Calculated properties

- Ag24PdS7Br8 in P-1, triclinic: r²SCANh computed smallest direct gap 1.52 eV, computed E_g^SOC 1.45 eV, crystallographic density D_x 6.52 g/cc, formation energy with respect to competing phases 102 meV per atom
- Cu16Zn8Ge7RuS32 in P-4, tetragonal: r²SCANh computed E_g^SOC 1.38 eV, crystallographic density D_x 4.45 g/cc, formation energy with respect to competing phases 20 meV per atom
- CdZn(NH2)F3 in Pmn21, orthorhombic: HSE06 hybrid DFT heat of formation -1.49 eV atom⁻¹
- Nb2TeSe3I4 in Cm, monoclinic, H_i: r²SCAN+rVV10, against HSE06's band edges distance of the deepest charge transition level from the closer band edge 0.63 eV, donor ionization energy 1.00 eV, acceptor CTL w.r.t. VBM 0.97 eV
- RbGaO2 in Pbca, orthorhombic: r2SCAN meta-GGA cell volume per atom 16.2 Å³ per atom
- PbSbTeSeI in R-3m, rhombohedral: HSE06 hybrid DFT computed energy gap 0.80 eV
- BaCuO2 in Cmcm, orthorhombic: r²SCAN+U+rVV10 bulk modulus B 92 GPa; vs expt.: BaCuO2 (Im-3m): bulk modulus 114 GPa
- CaGd2O4 in Fd-3m: r2SCAN meta-GGA crystallographic density D_x 6.03 g/cc, formation energy with respect to competing phases 78 meV per atom, crystal binding energy relative to isolated atoms 6.57 eV atom⁻¹
- La3Tl in Pm-3n, cubic: DFT-LDA cell volume per atom 30.4 Å³ per atom; vs expt.: La3Tl (Pm-3m): volume 32.39 Å³/atom (diffraction)
- orthorhombic NaTaO3 in Pnma, (101) surface: r2SCAN meta-GGA ionization potential 5.58 eV
- Ga2Al5Te10 in R3, rhombohedral: r²SCAN+rVV10 net spin moment 0.00 μ_B/atom
- CaTe in P63/mmc, hexagonal: r2SCAN meta-GGA bulk modulus B 40 GPa; vs expt.: CaTe (Fm-3m): bulk modulus 41.8 GPa (high-pressure X-ray diffraction)